HSE06 run on triclinic LuBiMg2O6 (P-1) finished: calculated minimum direct band gap = 3.28 eV
PBEsol run on monoclinic Y4Hf6Ga2N5 (C2/m) finished: formation energy from the elements = -1.31 eV/atom
DD-RSH-CAM with spin-orbit coupling run on monoclinic MgHgSi2O6 (C2/c) finished: calculated band gap = 5.73 eV
r2SCAN+rVV10 run on cubic LiVIr2 (Fm-3m) finished: K0 = 253 GPa
HSE06 run on monteponite (CdO) finished: calculated minimum direct band gap = 2.27 eV, calculated band gap including spin-orbit coupling = 0.88 eV; vs experiment: smallest direct gap = 2.3 eV (rocksalt, optical band gap), optical gap = 2.5 eV (direct)
PBEsol run on orthorhombic NbMoN3 (Cmcm), (021) surface finished: work function = 3.57 eV
r2SCAN run on Ni2CuAl5 (R-3m) finished: formation energy from the elements = -0.47 eV/atom
r2SCAN+U run on orthorhombic BaCoO2 (Cmmm) finished: mean atomic volume = 15.5 Å³/atom; vs experiment: BaCoO2 (P3121): volume = 16.62 Å³/atom (diffraction)
r2SCAN+rVV10 run on triclinic Ag8MnIn7Te12Se3I (P1) finished: shear modulus = 12 GPa, E = 34 GPa
r2SCAN+rVV10 run on Cu2GaAlTe4 (I-4), neutral Te vacancy finished: vacancy-induced Δμ_tot = 0.00 μB
r2SCAN run on tetragonal CsSr2LaRu4Ir4Si4As4 (P4/mmm) finished: net magnetic moment μ = 0.00 μB per atom
RPA, on RPBE's structures run on Ti2Ir2PtZn (Cmmm), (311) surface finished: CO adsorption energy E_ads calculated within the random-phase approximation (RPA) = -1.18 eV
PBE0 run on trigonal Li2Ca11Mg21Ge2O36 (P3m1) finished: calculated band gap = 3.00 eV
r2SCAN run on tetragonal BeZnAl2As2Te2 (P-421m) finished: calculated density = 4.58 g/cc, energy relative to competing phases = 40 meV atom⁻¹, cohesive energy = 3.37 eV/atom
r2SCAN run on tetragonal Ir6ZnGa4Al (P4mm) finished: shear modulus = 100 GPa, E = 265 GPa
r2SCAN run on hexagonal MgO (P63/mmc) finished: mean atomic volume = 9.4 Å³/atom; vs experiment: MgO (Fm-3m): volume = 9.35 Å³/atom (300 K, diffraction)